Simulation summary

| crystal | space group | case | functional | remark | WF [eV] | measured |
|---|---|---|---|---|---|---|
| Ir₂Al₉ (001) | P2₁/c, monoclinic | 8.7 Å thick film | r2SCAN meta-GGA | - | 4.43 | - |
| hcp Co (0001) | - | 11.9 Å thick film | DFT (PBEsol) | - | 5.15 | work function 5.1 eV (hcp, (0001) face, 300 K, photoemission) |
| Co₂AsSb (010) | Cm, monoclinic | 11.0 Å thick film | DFT (PBEsol) | - | 4.92 | - |
| HfTaSi (110) | Fmmm, orthorhombic | 8.9 Å thick film | DFT-LDA | - | 4.06 | - |
| TaSTe | R3m | sheet, 1 layer | PBE+D3(BJ) | doubtful | 4.79 | - |
| Hf2PtCu | P4/mmm | (110) surface, 4.7 Å film | optB88-vdW | - | 4.29 | - |
| HfTiSi₄ (001) | P2/c, monoclinic | 8.4 Å thick film | DFT (PBEsol) | - | 4.18 | - |
| Mg₃ZnIn₂ (010) | P6̄2m, hexagonal | 14.9 Å thick film | r2SCAN meta-GGA | - | 3.65 | - |
| ScAu₂ (001) | I4/mmm, tetragonal | 4.4 Å thick film | r2SCAN meta-GGA | - | 4.56 | - |
| δ-TiH₂ (111) | Fm3̄m, cubic | 10.2 Å thick film | r2SCAN meta-GGA | - | 4.11 | - |
| SnPbS₂ | - | slab model of the (110) surface, ~12 Å thick ({100} of the parent cubic lattice), outermost Pb replaced by Cd | rev-vdW-DF2 | - | 4.58 | - |
| HfZrGe2 | Pmmn | (100) surface, 4.0 Å film | DFT (PBE) | - | 3.56 | - |
| Pt2Mo-type MoNi2 | Immm | (110) surface, 4.2 Å film | DFT (PBEsol) | - | 4.91 | - |
| Ti3VCN | Imm2 | (100) surface, 6.1 Å film | optB88-vdW | - | 3.30 | - |
| Pd₂AuSn₂ (112̄0) | P3m1, trigonal | 8.9 Å thick film | WC | - | 4.52 | - |
| NiAl | - | slab model of the (112̄0) surface, ~8 Å thick ({110} of the parent cubic lattice), outermost Al replaced by Sn | rev-vdW-DF2 | - | 4.66 | - |
| epsilon-FeSi-type NiSi (001) | - | 11.3 Å thick film | WC | - | 4.77 | NiSi (Pnma): work function 4.84 eV |
| Cu (110) | Fm3̄m, cubic | 8.8 Å thick film | PBE+D3(BJ) | - | 4.35 | work function 4.48 eV (fcc, single crystal, (110) face, photoemission) |
| RhAsI | P3m1, trigonal | 2D sheet, 3 ML | PBE+D3(BJ) | doubtful | 4.55 | - |
| GaSb (100) | I4̄m2, tetragonal | 16.3 Å thick film | r2SCAN meta-GGA | - | 4.34 | GaSb (F-43m): work function 4 eV (single crystal, (100) face, p-type) |
| L12 Au₃Ni (111) | - | 4.6 Å thick film | DFT (PBE) | - | 5.35 | - |
| CaAlSi | - | slab model of the (112̄0) surface, ≈10-Å-thick layer, indices in the ordered crystal's lattice basis | DFT (PBEsol) | - | 4.16 | - |
| NbWGeSi₃ (010) | Amm2, orthorhombic | 9.2 Å thick film | optB88-vdW | - | 4.22 | - |
| Nb₂W₂MoS₁₀ | Cm, monoclinic | 2D sheet, 2 ML | rVV10 | - | 6.01 | - |
| orthorhombic Cu₂GeSe₃ (100) | Imm2, orthorhombic | 7.9 Å thick film | DFT (PBEsol) | - | 5.07 | - |
| Pd3B | Pnma | (001) surface, 7.2 Å film | DFT (PBEsol) | - | 5.01 | - |
| osbornite (TiN) | - | (001) surface plane, 6.3 Å thick film | DFT (PBEsol) | - | 2.92 | TiN (Fm-3m): work function 3.74 eV (approximate value) |
| K₂NiAs₂ (100) | Cmcm, orthorhombic | 9.6 Å thick film | DFT (PBE) | - | 2.25 | - |
| B2 CoAl (110) | Pm3̄m, cubic | 12.0 Å thick film | DFT (PBE) | - | 5.02 | - |
| HfSi | - | (10-10) film, about 13 Å thick | RPBE | - | 4.38 | - |
| ThRhGa (101̄0) | P6̄2m, hexagonal | 6.1 Å thick film | r2SCAN meta-GGA | - | 2.76 | - |
| B1 TaC (110) | - | 6.3 Å thick film | DFT (PBEsol) | - | 4.27 | TaC (Fm-3m): work function 4.38 eV |